[DFT-PBEsol] B1 SrO, (001) biaxial strain, ε = -1%: volume = 17 Å³/atom; vs experimental value: unstrained SrO (Fm-3m): volume 17.18 Å³/atom (diffraction)
[PET-OMat-S (machine-learned potential)] D022 VAl3 (I4/mmm): volume = 15 Å³/atom
[DFT-PBE] NbTi2CN2 (#156): volume = 10 Å³/atom
[PET-OMat-S (machine-learned potential)] KO3Br (#160), (0001) biaxial strain, ε = +1.2% (remark: doubtful: it relaxed to a cell whose proportions differ from the given one's by over 8%): volume = 19 Å³/atom; vs experimental value: unstrained KO3Br (R3m): volume 16.95 Å³/atom (diffraction)
[DFT-PBEsol] Y2C (#166), under uniaxial strain of -1.5% in the [0001] direction: volume = 22 Å³/atom; vs experimental value: unstrained Y2C (R-3m): volume 22.71 Å³/atom (diffraction)
[GFN1-xTB (tight binding)] beta-tin Si: volume = 17 Å³/atom; vs experimental value: Si (Fd-3m): volume 20.02 Å³/atom (298 K, diffraction)
[PET-OMAD-S (machine-learned potential)] ZrHfSiN3 (#107): volume = 11 Å³/atom
[DFT-PBE] PbF2 (#225): volume = 18 Å³/atom; vs experimental value: volume 17.38 Å³/atom (diffraction)
[DFT-PBE] AlCu2Ru (#216): volume = 13 Å³/atom
[DFT (r2SCAN)] zinc-blende BN, under an applied pressure of 2 GPa: volume = 6 Å³/atom; vs experimental value: BN (F-43m) at ambient pressure: volume 5.91 Å³/atom (diffraction)
[DFT (r2SCAN)] LaCl3 (#225): volume = 23 Å³/atom
[DFT-PBEsol] ordered Ga0.5In0.5N (#115): volume = 13 Å³/atom
[DFT-PBE] Ni2C (#140): volume = 9 Å³/atom
[LAK] zinc-blende AlSb: volume = 31 Å³/atom; vs experimental value: volume 28.86 Å³/atom (diffraction)
[DFT (r2SCAN)] A15 GaNb3 (#223): volume = 17 Å³/atom; vs experimental value: volume 17.21 Å³/atom (diffraction)
[r2SCAN+D3(BJ)] 2H-SnS2, (0001) biaxial strain, ε = -2%: volume = 22 Å³/atom
[DFT (r2SCAN)] Ru3Ta2Ti (#123): volume = 15 Å³/atom
[PET-OMAD-S (machine-learned potential)] AlBN2 (#160): volume = 8 Å³/atom
[DFT-PBEsol] AlBaGeH (#156): volume = 21 Å³/atom; vs experimental value: volume 21.32 Å³/atom (300 K, diffraction)
[MS2] fcc Au: volume = 17 Å³/atom; vs experimental value: volume 16.88 Å³/atom (293 K, diffraction)
[vdW-DF-cx] GaCuS2 (#166): volume = 20 Å³/atom; vs experimental value: GaCuS2 (I-42d): volume 18.72 Å³/atom (diffraction)
[PET-OMAD-S (machine-learned potential)] CsCl-type CaTl (Pm-3m): volume = 28 Å³/atom; vs experimental value: volume 28.47 Å³/atom (diffraction)
[WC] delafossite InCuO2 (#166): volume = 14 Å³/atom; vs experimental value: volume 13.60 Å³/atom (diffraction)
[DFT (LDA)] zircon-type LuPO4: volume = 11 Å³/atom; vs experimental value: volume 11.40 Å³/atom (diffraction)
[revPBE] Cu3Au-type Ir3Zr, (001) biaxial strain, ε = -1.5%: volume = 16 Å³/atom; vs experimental value: unstrained Ir3Zr (Pm-3m): volume 15.33 Å³/atom (diffraction)
[PET-OMat-S+D3(BJ) (machine-learned potential)] wurtzite ZnO (P63mc): volume = 12 Å³/atom; vs experimental value: volume 11.90 Å³/atom (293 K, diffraction)
[PET-OMAD-S (machine-learned potential)] D022 Al3Ti, under an applied pressure of 6 GPa: volume = 15 Å³/atom
[DFT-PBE] AlGa2N3 (#156): volume = 11 Å³/atom
[DFT (LDA)] antifluorite Na2Se: volume = 25 Å³/atom; vs experimental value: volume 26.31 Å³/atom (diffraction)
[DFT-PBE] NiAs-type NiBi (P63/mmc): volume = 20 Å³/atom
[DFT (r2SCAN)] B1 ZrC: volume = 13 Å³/atom; vs experimental value: volume 12.98 Å³/atom (298 K, diffraction)
[Tersoff (force field)] cubic GaAs, under uniaxial strain of -1.5% in the [001] direction: volume = 22 Å³/atom; vs experimental value: unstrained GaAs (F-43m): volume 22.59 Å³/atom (diffraction)